Simulation summary

AgMo<sub>2</sub>O<sub>8</sub>Sb(0 1 0) (C2/m)
functional: HSE06, with the vacuum from r2SCAN+rVV10
ionisation potential at the HSE06 level: 6.19 eV
hybrid-functional (HSE06) electron affinity at the most stable facet: 3.84 eV

potassium gallium telluride KGaTe<sub>2</sub> (I-42d), (1 1 0) face
functional: HSE06, as a correction to r2SCAN+rVV10
remark: about 0.4 eV more on a face of like energy
ionisation potential at the HSE06 level: 4.85 eV
hybrid-functional (HSE06) electron affinity at the most stable facet: 2.70 eV

magnesium zinc telluride MgZn<sub>2</sub>Te<sub>3</sub> (Cc), (0 1 0) face
functional: HSE06, as a correction to r2SCAN+rVV10
ionisation potential at the HSE06 level: 5.85 eV
hybrid-functional (HSE06) electron affinity at the most stable facet: 3.11 eV

Ti3GeO8 (P2/m), (102) surface, against: GaAs
functional: HSE06, as a correction to r2SCAN
ionisation potential at the HSE06 level: 8.32 eV
electron affinity (EA) from the HSE06 hybrid functional: 5.12 eV

CdP2 (Pna21), (100) surface
functional: HSE06, as a correction to r2SCAN+rVV10
ionisation potential at the HSE06 level: 5.01 eV
hybrid-functional (HSE06) electron affinity at the most stable facet: 2.89 eV

AlCuSSe(1 1 0) (I2<sub>1</sub>2<sub>1</sub>2<sub>1</sub>)
functional: HSE06, as a correction to r2SCAN+rVV10
ionisation potential at the HSE06 level: 6.19 eV
electron affinity (EA) from the HSE06 hybrid functional: 3.43 eV

1T-ZrSe2 (P-3m1), (0001) surface
functional: HSE06, as a correction to r2SCAN+rVV10
ionisation potential at the HSE06 level: 6.08 eV
electron affinity (EA) from the HSE06 hybrid functional: 5.11 eV
observed: ZrSe2 (P-3m1): ionisation energy 6.12 eV (single crystal, (001) face, photoemission), electron affinity 5.02 eV ((001) face, photoemission threshold minus known band gap)

Mg4ZnO5 (I4/m), (310) surface
functional: HSE06, as a correction to r2SCAN+rVV10
ionisation potential at the HSE06 level: 5.73 eV
hybrid-functional (HSE06) electron affinity at the most stable facet: 0.23 eV

zircon-type ScVO4 (I41/amd), (100) surface
functional: HSE06, as a correction to r2SCAN+rVV10
ionisation potential at the HSE06 level: 8.97 eV
electron affinity (EA) from the HSE06 hybrid functional: 4.81 eV

Zn3BeSe4 (P-43m), (110) surface
functional: HSE06, as a correction to r2SCAN+rVV10
ionisation potential at the HSE06 level: 6.32 eV
electron affinity (EA) from the HSE06 hybrid functional: 3.17 eV

ordered CuAlSe<sub>1.5</sub>S<sub>0.5</sub>(1 1 0) (C2)
functional: HSE06, as a correction to r2SCAN+rVV10
remark: from the mean of two faces 0.5 eV apart
ionisation potential at the HSE06 level: 6.02 eV
hybrid-functional (HSE06) electron affinity at the most stable facet: 3.51 eV

Sc2MoO6 (P42/mnm), (110) surface
functional: HSE06, as a correction to r2SCAN
ionisation potential at the HSE06 level: 7.97 eV
electron affinity (EA) from the HSE06 hybrid functional: 4.89 eV